[PBE] NbW3 [Fm-3m]: polycrystalline P-wave velocity = 5.169 km s⁻¹, polycrystalline shear wave velocity = 2.749 km s⁻¹, Debye temperature ΘD from the average sound velocity = 359.3 K
[LDA] ordered InP0.5As0.5 [R-3m, rhombohedral]: E_f = -0.05 eV per atom
[PBE] PdAuSnSb [P3m1, trigonal]: N(E) within ~0.2 eV of EF = 0.418 states/eV per atom, avg. Fermi velocity vF = 8.441 10⁵ m/s
[PBEsol] hcp Sc [P63/mmc, hexagonal], -3% uniaxial strain along [0001]: N(E) within ~0.2 eV of EF = 1.787 states/eV per atom, avg. Fermi velocity vF = 2.658 10⁵ m/s, orientationally averaged unscreened plasma frequency = 4.153 eV, basal-plane Drude plasma energy ħω_p = 3.390 eV, c-axis Drude plasma frequency = 5.362 eV, (ρλ)_avg over directions = 8.504 10⁻¹⁶ Ω m²
[MACE-MPA-0 (machine-learned potential)] CoRhAl3 [P3m1, trigonal]: bulk modulus K = 141 GPa
[r2SCAN0] BaScGeH [P3m1, trigonal], on the lattice of BaAlGeH: calculated electronic band gap = 2.45 eV
[EDIP (force field)] 3C-SiC, -2% uniaxial strain along [110]: atomic volume = 10.3 Å^3/atom [lab value: unstrained SiC (F-43m): volume 10.35 Å³/atom (diffraction)]
[PBEsol] β-SrCN2 [R-3m] (remark: doubtful): direction-averaged lattice contribution to the thermal conductivity at 300 K = 9.944 W/(m K), lattice contribution to the thermal conductivity normal to the c axis at 300 K = 9.505 W/(m K), c-axis lattice thermal conductivity at 300 K = 10.82 W/(m K), mean κ_lat of the monoisotopic crystal at T = 300 K = 9.981 W/(m K)
[r2SCAN+SOC] A15 Ta3Au [Pm-3n]: N(E) within ~0.2 eV of EF = 1.276 states/eV per atom
[PBEsol] ordered Hg0.5Zn0.5S [P3m1, trigonal]: average electron effective mass = 0.06 m_e
[PBEsol] α-Sn [Fd-3m]: bulk modulus K = 42 GPa [lab value: bulk modulus 42.6 GPa (α (diamond cubic))]
[PBEsol] perovskite KVF3 [Pm-3m, cubic] (remark: not the ground state; without LO-TO splitting): highest-frequency Γ mode without LO–TO splitting = 469 1/cm
[SCAN] CsAu3S2 [P-3m1, trigonal]: harmonic average of the effective mass of holes over crystal directions = 0.567 m_e
[r2SCAN] AlB2-type ScB2: N(E) within ~0.2 eV of EF = 0.274 states/eV per atom, avg. Fermi velocity vF = 6.391 10⁵ m/s
[PBE] LaIn3 [Pm-3m, cubic] (remark: doubtful): avg. Fermi velocity vF = 6.642 10⁵ m/s
[PBEsol] hcp Hf, at 3 GPa: bulk modulus K = 125 GPa [lab value: Hf (P63/mmc) at ambient pressure: bulk modulus 109 GPa (300 K)]
[r2SCAN] rock-salt HfN: N(E) within ~0.4 eV of EF = 0.283 states/eV per atom
[PET-OMAD-S (machine-learned potential)] In3P2N [I-4m2, tetragonal]: E_f = -0.03 eV per atom
[PET-OMAD-S+D3(BJ) (machine-learned potential)] rock-salt NaF [Fm-3m], at 4.5 GPa: atomic volume = 11.2 Å^3/atom [lab value: NaF (Fm-3m) at ambient pressure: volume 12.44 Å³/atom (303 K, diffraction)]
[PET-OMAD-S (machine-learned potential)] chalcopyrite AgInS2 [I-42d] (remark: without LO-TO splitting): highest-frequency Γ mode without LO–TO splitting = 311 1/cm
[Stillinger-Weber (force field)] wurtzite ZnS [P63mc], -1% uniaxial strain along [0001]: strain energy per atom = 0.399 meV/atom, longitudinal stress in uniaxial tension (+) or compression (−) = -0.665 GPa
[PBEsol] ordered Mg0.5Zn0.5O [R-3m, rhombohedral], -1.6% uniaxial strain along [1-100]: lowest zone-centre optic mode frequency (negative when imaginary) = 154.2 1/cm
[r2SCAN] ordered ZnS0.5Se0.5 [P-6m2, hexagonal]: atomic volume = 17.7 Å^3/atom
[PET-OMAD-S (machine-learned potential)] L10 PdAu [P4/mmm, tetragonal]: polycrystalline shear wave velocity = 1.507 km s⁻¹, Debye temperature ΘD from the average sound velocity = 203.0 K